Bi2Se3 [P63/m] by r²SCAN+rVV10 -> ΔH_f -0.4 eV per atom [experimental value: Bi2Se3 (R-3m): formation enthalpy -139 kJ/mol (at 298 K, by electromotive force measurements)]
Be2SiON2 [Cmc21] by r2SCAN -> ΔH_f -1.9 eV per atom
monoclinic CrS by r2SCAN -> ΔH_f -0.9 eV per atom [experimental value: formation enthalpy -155.65 kJ/mol (monoclinic, 298 K)]
Ag2Zn3SiAs4 [P1] by r²SCAN+rVV10 -> ΔH_f -0.1 eV per atom
BaNi2HfO6 [P1] by r²SCAN+U -> ΔH_f -2.3 eV per atom
Zr2IrSn [C2/m] by r2SCAN -> ΔH_f -0.8 eV per atom
CuCd4O5 [C2/m] by r²SCAN+U -> ΔH_f -1.1 eV per atom
CuFeHf2O6 [P-1] by r²SCAN+U -> ΔH_f -2.8 eV per atom